First-principles data

HSE06 predicts that Ga3AlP4 (P-4m2) has a calculated band gap of 2.30 eV.
HSE06 gives Y5AlN6 (Cmmm) a calculated band gap of 1.32 eV.
LAK predicts that YGaH6 (R-3m) (under biaxial strain of +1% in the (0001) plane) has a calculated band gap of 0.00 eV.
HISS predicts that Ag2CoAl3 (P4/mmm) (on the lattice of Ir2CoAl3) has a calculated band gap of 0.00 eV.
LDA predicts that MgZrN2 (I41/amd) has a calculated band gap of 0.47 eV.
PBEsol+D3 gives ordered Sr0.5Ca0.5S (R-3m) a calculated band gap of 2.18 eV.
HSE12 predicts that RbNa4CuO2Se (P4/mmm) has a calculated band gap of 2.92 eV.
rev-vdW-DF2 predicts that scheelite-type yttrium orthovanadate (under biaxial strain of -1% in the (100) plane) has a calculated band gap of 2.66 eV. Experiment gives unstrained YVO4 (I41/amd) an optical gap of 3.7 eV (powder, 295 K, inflection point of the photoluminescence excitation edge).
evGW@r2SCAN gives AuC2N3 (Cmcm) (+2.4% biaxial strain in the (001) plane) a calculated band gap of 4.96 eV.
GFN1-xTB (tight binding) gives β-silicon nitride (P63/m) (under biaxial strain of +1% in the (0001) plane) a calculated band gap of 4.62 eV. In experiments on unstrained Si3N4 (cubic spinel, Fd-3m), the band gap is 4.8 eV (powder, soft X-ray absorption and emission spectroscopy).
PBEsol predicts that NiCu2Si (I-4m2) has a calculated band gap of 0.00 eV.
HSE06 gives MgAu2Al (Fm-3m) a calculated band gap of 0.00 eV.
HSE06 gives sodium tantalate (Cmmm) a calculated band gap of 3.79 eV. Measurements on NaTaO3 (perovskite, Pnma) find a band gap of 4.0 eV (powder, solid-state synthesis at 850 °C).
r2SCAN+SOC gives YZrIr2Al (I-4m2) (under uniaxial strain of +2.4% in the [001] direction) a calculated band gap of 0.00 eV.
HSE06 gives ordered ZnSe0.75Te0.25 (Pmm2) a calculated band gap of 2.20 eV.
PBEsol predicts that PbGe (Cm) has a calculated band gap of 0.00 eV.